First-principles data

MACE-MPA-0 (machine-learned potential) predicts that Ga3GdO6 [Cm, #8] has a G_VRH of 40.45 GPa, an isotropic Young's modulus in the Voigt–Reuss–Hill (VRH) scheme of 109.5 GPa, an isotropic Poisson ratio (VRH) of 0.353, a speed of sound (longitudinal, polycrystalline) of 5.405 km/s, a polycrystalline transverse sound velocity of 2.574 km/s and a θD from the mean sound velocity of 370.6 K.
PBE+D3(BJ) gives LiBi8InTe14 [P2/m] (-4.5% uniaxial strain along [010]) a longest center-to-vertex distance in the Bi coordination polyhedron of 3.289 Å and an average transverse strain of 1.433 %.
PBEsol gives Al2LaO6Ti [P4/nbm, #125] a volume per atom of 10.1 Å^3/atom.
PET-OMAD-S (machine-learned potential) gives LaScGe [I4/mmm] a volume per atom of 24.8 Å^3/atom.
PBEsol gives B27 BFe (+1.6% equibiaxial strain in (001)) a net magnetic moment μ of 0.57 μ_B/atom. Experiment gives unstrained BFe (BFe type, Pnma) a saturation moment per atom of 0.56 μB (bulk magnetic measurements).
LDA (VWN) gives Ga2NP [P-3m1, #164] a density of states within about 0.2 eV of the Fermi energy of 0.336 states/eV per atom and a Fermi-surface average of vF of 8.865 10⁵ m/s.
MACE-MPA-0 (machine-learned potential) gives CN2Nb2Ta [Immm, #71] an E_form of -0.82 eV atom⁻¹.
LDA predicts that AgCrSe2 [R-3m, #166] has a net magnetic moment μ of 0.75 μ_B/atom. In experiments on AgCrSe2 (hexagonal delafossite-type, polar R3m), the saturation moment per atom is 0.7 μB (single crystal, in a saturating field, pulsed-field magnetization).
rSCAN predicts that ordered Si0.5Ge0.5 [Ama2, #40] ([001]–[010] shear strain: +3%) has a strain energy Es of 4.535 meV per atom and a shear stress σs of 2.265 GPa.
PBEsol gives a sheet of Al5InTe3Se3 (+1% biaxial strain in its plane) (remark: doubtful) an ionization energy of 5.38 eV.
PBEsol predicts that B2 AuMg [Pm-3m, #221] (remark: without LO-TO splitting) has an ω_max(Γ) of 205 cm^-1.
PET-OMat-S (machine-learned potential) gives Fe3Ir3Pd [R3, #146] a wavenumber of the lowest-lying optical phonon at the Brillouin zone centre (negative if imaginary) of 99.29 cm^-1.
LDA predicts that B4PbZn [Pmmm, #47] (remark: doubtful: it includes the strain energy of another functional's geometry) has an E_form of 0.66 eV atom⁻¹.
PET-MAD-S 1.6 (machine-learned potential) gives Cu2GaAlTe4 [I-4] a G_VRH of 23.51 GPa, an isotropic Young's modulus in the Voigt–Reuss–Hill (VRH) scheme of 61.25 GPa, an elastic stiffness coefficient c11 of 70.59 GPa, an elastic stiffness coefficient c12 of 42.30 GPa, an elastic stiffness coefficient c13 of 42.34 GPa and an elastic stiffness coefficient c33 of 70.21 GPa.
PBEsol predicts that rock-salt CdTe (+1% equibiaxial strain in (001)) (remark: doubtful) has a DOS at EF of 0.494 states/eV per atom.
PBE predicts that Cl2MnS4Sc2 [I4/mmm, #139] ([110]–[001] shear strain: +2.25%) has a net magnetic moment μ of 0.33 μ_B/atom.
PBE predicts that CdS6Zn5 [P3m1, #156] (+2% equibiaxial strain in (0001)) has a calculated lowest direct bandgap of 1.528 eV.
GFN1-xTB (tight binding) predicts that rock-salt TiC [Fm-3m] has a volume per atom of 9.8 Å^3/atom. In the lab, TiC (Fm-3m) shows a volume of 10.13 Å³/atom (diffraction).
PW91 gives GeTa [F-43m, #216] a density of states within about 0.2 eV of the Fermi energy of 0.823 states/eV per atom and a Fermi-surface average of vF of 3.793 10⁵ m/s.
rev-vdW-DF2 gives O9Pb3Ti2Zr [P4mm, #99] a volume per atom of 13.3 Å^3/atom.
SevenNet-0 (machine-learned potential) gives C2InLa6Zn [P4/mmm, #123] a compression modulus of 51 GPa.
PBEsol predicts that NiSiTi [F-43m, #216] (using the VNiSi cell parameters) has a highest spin moment of any atom of 0.000 μ_B.
PBE predicts that HfWTi3C5 [R3m] has a density of states within about 0.2 eV of the Fermi energy of 0.233 states/eV per atom.
PBE+D3(BJ) predicts that ordered Mg0.5Zn0.5O [R-3m, #166] (remark: doubtful: it includes the strain energy of another functional's geometry) has a ΔE (vs. Cm phase) of -15.93 meV per atom.